First-principles data

Measurements on unstrained MgV2O6 (C2/m) find a volume of 11.28 Å³/atom (diffraction). We ran MACE-MPA-0 (machine-learned potential) on MgV2O6 [C2/m] (-3.6% uniaxial strain along [100]) (remark: doubtful: a label or description may not fit the structure that was computed) and found that its volume per atom is 13.9 Å³/atom.
When Pt7Sn [Fm-3m] is calculated with LAK, the volume per atom is 16.5 Å³/atom.
When MgPb2SnTe4 [P2/m] is calculated with PBEsol, the volume per atom is 31.0 Å³/atom.
We ran r2SCAN+D3(BJ)-ATM+SOC on Au2Ga2Zn [P-3m1] and found that its volume per atom is 17.5 Å³/atom.
We ran MACE-MPA-0 (machine-learned potential) on AsP3 [R3] and found that its volume per atom is 20.4 Å³/atom.
When AlGa4InN6 [P3m1] is calculated with PBEsol, the volume per atom is 11.9 Å³/atom.
When Ba2O4Sc [I4/mmm] is calculated with PBEsol, the volume per atom is 16.1 Å³/atom.
When Ga2Al4N3As3 [P3m1] is calculated with r2SCAN+rVV10+SOC, the volume per atom is 16.1 Å³/atom.
We ran GFN1-xTB (tight binding) on Pt2S2Se4Ti [P3m1] (remark: doubtful: it relaxed to a cell whose proportions differ from the given one's by over 8%) and found that its volume per atom is 17.9 Å³/atom.
When Pb3STe2 [P-3m1] is calculated with LDA, the volume per atom is 29.3 Å³/atom.
We ran LAK on ordered Sn0.75Si0.25 [P-4m2] and found that its volume per atom is 32.9 Å³/atom.
In the lab, unstrained Mg2GeO4 (Fd-3m) shows a volume of 10.01 Å³/atom (diffraction). When magnesium orthogermanate [Imma] (uniaxial strain ∥ [001]: +1%) is calculated with GAM, the volume per atom is 10.7 Å³/atom.
Experiment gives SrAl2O4 (P21) at ambient pressure a volume of 13.71 Å³/atom (diffraction). When strontium aluminate [Pnma] (pressure: 5 GPa) is calculated with r2SCAN+rVV10, the volume per atom is 9.8 Å³/atom.
When ZrV3C4 [Pmm2] is calculated with HSE06, the volume per atom is 12.2 Å³/atom.
We ran r2SCAN+SOC on Ga2In2N3Sb [Amm2] and found that its volume per atom is 17.5 Å³/atom.
In experiments on unstrained AuSn (P63/mmc), the volume is 22.35 Å³/atom (diffraction). When yuanjiangite (AuSn) (uniaxial strain ∥ [11-20]: -0.5%) is calculated with PET-OMat-S (machine-learned potential), the volume per atom is 23.8 Å³/atom.